Ni3Cu7 (C2/m), (010) surface, 5.3 Å film / LDA / density of states N(E) averaged over approximately EF ± 0.2 eV 1.078 states/eV per atom
Y₄Al₂O (I4/mmm) / MACE-MPA-0 (machine-learned potential) / atomic volume 24.2 Å³/atom
Ba2In2O5 (Ima2), Se substituting for O (site 2 of 3), 1 in 20 / PBEsol / computed maximum bandgap in the neighbourhood of the Fermi energy 0.805 eV / computed highest occupied to lowest unoccupied eigenvalue gap 0.805 eV; vs experiment: Ba2In2O5 (Ima2): optical gap = 2.94 eV (at an unstated temperature, by diffuse reflectance spectroscopy, on a polycrystal)
Ta₂V₃Sn (P6₃/mmc), Ga dopant on a Sn site (Ga(Sn)), Ga doping level: 16.7% / HSE06 / density of states N(E) averaged over approximately EF ± 0.4 eV 0.771 states/eV per atom
Hg₂SO₄ (P2/c) / PBEsol / hole effective mass mh* harmonically averaged over directions 0.495 m₀
Au3Cu7 (C2/m), (100) surface, 13.3 Å film / r²SCAN+SOC (remark: doubtful) / density of states N(E) averaged over approximately EF ± 0.2 eV 0.257 states/eV per atom
W₂RhCo (I4/mmm), Al dopant on a Co site (Al(Co)), 1/8 substitution / r²SCAN+rVV10 / density of states N(E) averaged over approximately EF ± 0.4 eV 0.571 states/eV per atom
Ca₂VIr₃ (P6₃/mmc), (101̄0) slab, film thickness 14.2 Å / vdW-DF-cx (remark: doubtful: it includes the strain energy of another functional's geometry) / E_surf 2.08 J m-2
Cu₂HgSiS₄ (I4̄2m) / r2SCAN / effective mass of electrons 0.18 m₀
IrTe6Br3 (R-3c), Co substituting for Ir, 1 in 4 / r²SCAN+rVV10 / a-axis length 14.78 angstrom / lattice parameter c 9.809 angstrom / ⟨d⟩ from the doped site to its 6 NNs 2.613 angstrom / lattice volume change on a per-atom basis -0.608 %
LaNi₄B (P3̄1m), P dopant on a B site (P(B)), 1/6 substitution / HSE06 / density of states N(E) averaged over approximately EF ± 0.4 eV 0.366 states/eV per atom
ordered In₀.₅Ga₀.₁₂₅Al₀.₃₇₅Sb (P1), neutral Sb vacancy (V(Sb)) (site 5 of 8), supercell of 32 atoms / PBEsol / average outward displacement of the defect's nearest neighbors -0.536 angstrom / greatest distance moved by any host atom 0.832 angstrom
Hf3Se (Cmcm), (010) surface, 10.2 Å film / PET-OMat-S (machine-learned potential) / E_surf 1.67 J m-2
La3Co3Sb (P63/m), Pb substituting for Sb, 1 in 4 / HSE12s (remark: doubtful: the cell isn't fully relaxed) / density of states N(E) averaged over approximately EF ± 0.4 eV 0.633 states/eV per atom / near-EF spin polarization 2.49 % / net spin magnetization integrated over the cell 17.28 μ_B / largest single-site spin moment (m_max) 2.424 μ_B
PuOCl (P4/nmm), (100) slab, film thickness 3.9 Å / HSE06 (remark: doubtful) / computed bandgap energy 2.67 eV
Mg₃MnO₄ (I4/mmm), (100) slab, film thickness 10.6 Å / HSE06 (remark: not the ground state) / conduction band minimum below the vacuum level 1.50 eV
CrRh₄, (110) thin film, ≈13-Å-thick layer, film plane {210} in the underlying cubic frame, outermost Rh exchanged for Ir / PBEsol / net magnetization 0.22 μ_B/atom
wurtzite CdSe (P6₃mc) / HISS / computed maximum bandgap in the neighbourhood of the Fermi energy 1.966 eV / computed highest occupied to lowest unoccupied eigenvalue gap 1.966 eV; vs experiment: band gap = 1.7 eV (300 K)
full-Heusler TiNi₂Sn, Hf dopant on a Ti site (Hf(Ti)), 1/8 substitution / PET-MAD-S 1.6 (machine-learned potential) / substitution energy E_sub -0.07 eV
YRhAu₂ (I4̄m2), (100) slab, film thickness 10.4 Å / PET-MAD-S 1.6 (machine-learned potential) / E_surf 1.37 J m-2
Au4Si (I-42m), (110) surface, 15.9 Å film / r2SCAN / density of states N(E) averaged over approximately EF ± 0.2 eV 0.150 states/eV per atom
ordered Ba₀.₅Sr₁.₅LaO₃ (C2) / TM (remark: doubtful: it includes the strain energy of another functional's geometry) / formation enthalpy -2.82 eV per atom
Sc₅Co₄Sn (P4/mmm), (110) slab, film thickness 4.3 Å / PBEsol / density of states N(E) averaged over approximately EF ± 0.2 eV 1.027 states/eV per atom / near-EF spin polarization -15.58 %
Heusler TiCu₂Al, Zn dopant on a Ti site (Zn(Ti)), 1/8 substitution / LDA (remark: doubtful: it includes the strain energy of another functional's geometry) / substitution energy E_sub 1.05 eV